Calculated properties

## NbP (I41md)
PET-OMat-S (machine-learned potential) results
Hill shear modulus: 107.1 GPa
modulus of elasticity (Hill average): 268.1 GPa
C11: 312.4 GPa
C12: 150.9 GPa
C13: 116.3 GPa
C33: 249.5 GPa
experiment: C11 = 350 GPa (tetragonal non-centrosymmetric, single crystal, 77 K, ultrasound pulse-echo), C33 = 280 GPa (tetragonal, 1.8 K, ultrasound pulse-echo with density)

## titanium orthosilicate (TiSiO₄) (F4̄3m), under +3.6% shear between [110] and [001]
PET-MAD-S 1.6 (machine-learned potential) results
strain energy: 2.750 meV per atom
τ_shear: 1.228 GPa

## CdZn3S2Se2 (P3m1)
GGA-PBEsol results
average volume per atom: 22.2 Å³/atom

## TiNb2Se6 (R-3)
HSE results
computed VBM–CBM gap: 0.00 eV

## Ni₂TlAl (P4/mmm)
PW91 results
remark: doubtful: it includes the strain energy of another functional's geometry
formation enthalpy: -0.02 eV/atom

## Tl₂SrPbI₆ (C2/m)
r²SCAN results
lattice constant a: 15.33 Å
b lattice parameter: 4.703 Å
c-axis lattice parameter: 11.95 Å
density: 5.648 g/cm³
mean nearest-neighbor separation: 3.296 Å
angle β between the conventional lattice vectors a and c: 90.71 °

## CuVPCl (Fmm2)
PBE+D3(BJ) results
remark: not the ground state
formation enthalpy: -0.19 eV/atom

## Sn4PbSi3 (Pmm2), on the lattice of Sn4GeSi3
r²SCAN results
density of states N(E) averaged over approximately E_F ± 0.2 eV: 0.070 states/eV per atom

## VCrCl6, sheet, +0.5% uniaxial strain in its plane, at right angles to a shortest lattice vector
HSE results
highest spin moment of any atom: 2.954 μB

## β-tin Si (I41/amd), +2% biaxial strain in the (001) plane
GGA-PBEsol results
average volume per atom: 15.4 Å³/atom
experiment: unstrained Si (Fd-3m): volume = 20.02 Å³/atom (298 K, diffraction)

## Cs₂AgGaCl₆ (P3̄m1), +2.4% [0001] uniaxial strain
PW91 results
remark: doubtful
harmonic mean of the directional hole effective masses: 4.439 mₑ

## BaCd₂P₂ (P3̄m1)
GGA-PBE results
computed smallest direct gap: 0.752 eV
experiment: band gap = 1.46 eV (powder, photoluminescence)

## YNi4B (P6/mmm), +3.6% biaxial strain in the (10-10) plane
PET-OMAD-S (machine-learned potential) results
strain energy: 27.74 meV per atom
average in-plane stress (tensile positive): 9.782 GPa

## antimony (Sb), two-dimensional (2D) nanosheet
GGA-PBEsol results
remark: without LO-TO splitting
highest-frequency Γ mode without LO–TO splitting: 207 cm-1

## gallium (Ga) (Cmcm)
PET-OMat-S (machine-learned potential) results
average volume per atom: 19.3 Å³/atom
experiment: volume = 18.68 Å³/atom (257 K, diffraction)

## GeSi2N4 (Pm)
GGA-PBE results
shortest center-to-vertex distance in the Ge coordination polyhedron: 1.821 Å
longest Ge–X distance (X = first-shell neighbor): 1.866 Å

## MgHg₃Zn₂O₆ (P3m1)
rVV10 results
formation enthalpy: -1.09 eV/atom

## LiLaTi₂O₆ (I4̄2m)
HSE results
computed smallest direct gap: 3.520 eV

## half-Heusler TiCoAs, at a pressure of 2.5 GPa
GGA-PBE results
computed smallest direct gap: 2.041 eV

## ZrGeSiO6 (P2), on the lattice of TiGeSiO6
r²SCAN results
remark: doubtful
harmonic mean of the directional hole effective masses: 2.503 mₑ

## HfPb₅C₃Ge₃ (P3m1), at a pressure of 2 GPa
PET-OMAD-S (machine-learned potential) results
average volume per atom: 21.6 Å³/atom

## VAsBr (Cmmm)
HSE03 results
total magnetic moment per atom: 0.11 Bohr magnetons per atom

## LiAsBr₄ (C2/m)
MACE-MPA-0+D3(BJ) (machine-learned potential) results
average volume per atom: 26.6 Å³/atom

## NaLiHg (P6̄m2)
RPBE results
density of states N(E) averaged over approximately E_F ± 0.2 eV: 0.491 states/eV per atom
Fermi velocity averaged over the Fermi surface: 7.375 10⁵ m/s
Hill shear modulus: 8.42 GPa
modulus of elasticity (Hill average): 21.82 GPa
C11: 41.33 GPa
C12: 17.75 GPa